MEAM (force field) run on MnCo2Ni (Pmm2) finished: Voigt–Reuss–Hill shear modulus = 73.46 GPa, Young's modulus (Voigt–Reuss–Hill average) = 195.0 GPa, isotropic Poisson ratio (VRH) = 0.327, polycrystalline longitudinal elastic wave velocity vl = 5.788 km s⁻¹, S-wave velocity of the polycrystalline material = 2.933 km s⁻¹, ΘD (elastic) = 436.8 K
PET-OMat-S (machine-learned potential) run on Fe3NiP2 (Pmn21) finished: Voigt–Reuss–Hill shear modulus = 83.51 GPa, Young's modulus (Voigt–Reuss–Hill average) = 221.4 GPa, isotropic Poisson ratio (VRH) = 0.325, polycrystalline longitudinal elastic wave velocity vl = 6.681 km s⁻¹, S-wave velocity of the polycrystalline material = 3.400 km s⁻¹, ΘD (elastic) = 509.4 K
MACE-MPA-0 (machine-learned potential) run on Na4Mg2Se3S (Fmm2) finished: Voigt–Reuss–Hill shear modulus = 11.80 GPa, Young's modulus (Voigt–Reuss–Hill average) = 30.66 GPa, max. Γ phonon freq. (computed cell) = 277.5 cm^-1, E_mix (ref. Na2MgSe2 and Na2MgS2, both P-4m2) = 1.845 meV/atom, isotropic Poisson ratio (VRH) = 0.300, polycrystalline longitudinal elastic wave velocity vl = 4.129 km s⁻¹
PBE run on cubic gallium nitride finished: Voigt–Reuss–Hill shear modulus = 102.4 GPa, Young's modulus (Voigt–Reuss–Hill average) = 256.3 GPa, C11 = 253.1 GPa, C12 = 131.2 GPa, C44 = 145.0 GPa, isotropic Poisson ratio (VRH) = 0.251; vs measured: C11 285 GPa (4.7 K, picosecond acoustics); GaN (F-43m): Young's modulus 293 GPa (film, Berkovich nanoindentation), C12 149 GPa (film, 515 nm, 295 K, surface Brillouin scattering), C44 157.7 GPa (film, 515 nm, 295 K, surface Brillouin scattering); GaN (P63mc): shear modulus 118 GPa, Poisson's ratio 0.23 (biaxial strain, survey of literature data, x-ray lattice strain)